{"formula": "Sc6AlSn", "sg": "#123", "case": "neutral antisite aluminum on the tin sublattice (AlSn), 32-atom supercell, elemental reference states", "xc": "SevenNet-0 (machine-learned potential)", "defect formation enthalpy ΔH_f [eV]": 0.9}
{"formula": "CaTaN2", "sg": "#166", "case": "(10-10)-oriented surface, t_film = 9.1 Å", "xc": "GGA-PBEsol", "D(E) averaged from about 0.2 eV below to about 0.2 eV above E_F [states/eV per atom]": 0.447}
{"formula": "RuO2", "sg": "#136", "case": "(100)-oriented surface, t_film = 8.9 Å", "xc": "r²SCAN", "D(E) averaged from about 0.2 eV below to about 0.2 eV above E_F [states/eV per atom]": 0.499}
{"formula": "TaIrCu4", "sg": "#216", "xc": "r²SCAN", "E_f [eV atom⁻¹]": -0.2}
{"formula": "CaAuAs", "sg": "#186", "case": "neutral calcium monovacancy (VCa), calculated in a cell of 24 atoms", "xc": "GGA-PBEsol", "average nearest-neighbor outward relaxation at the defect site [angstrom]": -0.032, "maximum host-atom displacement Δr_max [angstrom]": 0.110}
{"formula": "Mn2NbGe", "sg": "Ama2", "xc": "r²SCAN", "polycrystalline Poisson's ratio ν (Hill average)": 0.310, "longitudinal wave speed c_L in a polycrystal [km/s]": 6.397, "isotropic aggregate V_S [km/s]": 3.356, "Θ_D (elastic) [K]": 474.2}
{"formula": "Y2SnC", "sg": "#194", "case": "(11-20)-oriented surface, t_film = 3.6 Å", "xc": "r²SCAN", "surface energy [J/m²]": 1.0}
{"formula": "Pb4Se3Te", "sg": "#11", "case": "(100)-oriented surface, t_film = 10.1 Å", "xc": "BLYP", "remark": "doubtful: the cells may differ in a second way, such as a distortion that only some of them made, so their differences needn't come from the stated change", "computed band-gap energy [eV]": 1.1}
{"formula": "FeSi-type RuSi", "case": "cobalt-on-silicon substitution (CoSi), site fraction 1/16", "xc": "GGA-PBEsol", "remark": "doubtful", "substitution energy E_sub [eV]": 2.5}
{"formula": "TiNbAl6", "sg": "P4/mmm", "xc": "DFT-LDA", "D(E) averaged from about 0.4 eV below to about 0.4 eV above E_F [states/eV per atom]": 0.588}
{"formula": "InSiTe3", "sg": "#162", "case": "cobalt-on-indium substitution (CoIn), site fraction 1/6", "xc": "HSE", "computed widest band gap in the vicinity of the Fermi level [eV]": 0.996, "computed HOMO-LUMO gap [eV]": 0.996}
{"formula": "Ga2In2B2AsSb5", "sg": "Pmm2", "xc": "r²SCAN", "E_f [eV atom⁻¹]": 0.0}
{"formula": "Y2Pd4Ga3Ge", "sg": "#115", "case": "neutral palladium monovacancy (VPd) (site 3 of 3), calculated in a cell of 30 atoms", "xc": "r²SCAN", "average nearest-neighbor outward relaxation at the defect site [angstrom]": -0.235, "maximum host-atom displacement Δr_max [angstrom]": 0.335}
{"formula": "beta-NiB4O7", "xc": "DD-r²SCANH", "computed HOMO-LUMO gap [eV]": 6.636, "largest single-site spin moment (m_max) [μB]": 1.779}
{"formula": "cubic spinel ZnV2O4", "xc": "GGA-PBEsol", "remark": "not the ground state", "D(E) averaged from about 0.4 eV below to about 0.4 eV above E_F [states/eV per atom]": 0.655, "spin polarization near the Fermi level [%]": 70.75, "largest single-site spin moment (m_max) [μB]": 1.499, "lab value": "ordered moment 0.65 μB (for V, in the slightly tetragonal phase below 51 K, at 1.8 K, by neutron diffraction, on a powder)"}
{"formula": "In4GaTe3Se2", "sg": "#166", "xc": "GGA-PBEsol", "bulk modulus [GPa]": 53}
{"formula": "MoSSe", "case": "P substituting for S in a sheet, 1 in 12", "xc": "HSE", "computed widest band gap in the vicinity of the Fermi level [eV]": 1.040, "computed HOMO-LUMO gap [eV]": 0.817, "net spin magnetisation per cell [μB]": 1, "largest single-site spin moment (m_max) [μB]": 0.213}
{"formula": "NaIrS2", "sg": "#166", "case": "neutral antisite sodium on the iridium sublattice (NaIr), calculated in a cell of 28 atoms", "xc": "rev-vdW-DF2", "computed widest band gap in the vicinity of the Fermi level [eV]": 1.171, "computed HOMO-LUMO gap [eV]": 0.000}
{"formula": "Nb10MoW", "sg": "#12", "xc": "WC", "remark": "doubtful: it includes the strain energy of another functional's geometry", "mixing energy relative to Nb5Mo and Nb5W in the P-3m1 structure [meV atom⁻¹]": -0.425}
{"formula": "Co3Si7", "sg": "#229", "xc": "r²SCAN", "cell parameter a [angstrom]": 7.909}
{"formula": "Pt4Pd5Zn4", "case": "film with its surfaces parallel to the (110) planes, thickness: approx. 14 Å, indexing: ordered cell, substitution: Au for outermost Pt", "xc": "GGA-PBEsol", "D(E) averaged from about 0.2 eV below to about 0.2 eV above E_F [states/eV per atom]": 0.518}
{"formula": "TmCo2Ge2", "sg": "#139", "case": "(100)-oriented surface, t_film = 3.9 Å", "xc": "LDA+U", "remark": "doubtful: it includes the strain energy of another functional's geometry", "surface energy [J/m²]": 1.7}
{"formula": "RuCo2Cu", "sg": "P4/mmm", "case": "Ag substituting for Cu, 1 in 8", "xc": "SevenNet-0 (machine-learned potential)", "substitution energy E_sub [eV]": 1.3}
{"formula": "Nb2W2S5Se3", "sg": "#8", "xc": "HSE", "D(E) averaged from about 0.4 eV below to about 0.4 eV above E_F [states/eV per atom]": 0.283}